* PdNi6 (R-3m, rhombohedral): MACE-MPA-0 (machine-learned potential) C44 79.95 GPa, ν (Hill average) 0.311, polycrystalline P-wave velocity 5.918 km s⁻¹, transverse acoustic velocity vT in polycrystalline form 3.101 km s⁻¹, Debye temperature ΘD from the average sound velocity 454.9 K
* LaHfNO2 (I212121, orthorhombic), neutral vacancy on the La sublattice, 30 atoms per supercell: PBEsol0 calculated largest eigenvalue gap in the neighborhood of the Fermi level 2.622 eV, calculated occupied-unoccupied gap 0.585 eV, cell spin magnetic moment 3 μ_B, largest local spin magnetic moment μ_spin 0.462 μ_B; vs expt.: undoped LaHfNO2 (Pnma): band gap 3.35 eV
* MnFe3 (I4/mmm, tetragonal): PBEsol (remark: doubtful) lattice parameter along the a axis 3.431 Å, unit-cell edge length c 6.992 Å, mass density 8.977 g/cm³, mean nearest-neighbour (NN) spacing 2.426 Å, separation of the closest pair of atoms 2.426 Å
* NaCoF3 (Cmcm, orthorhombic), (110) face, film thickness 11.4 Å: HSE06 mean nearest-neighbour (NN) spacing 2.043 Å, separation of the film's two opposite outermost atomic planes 10.74 Å, separation of the closest pair of atoms 1.901 Å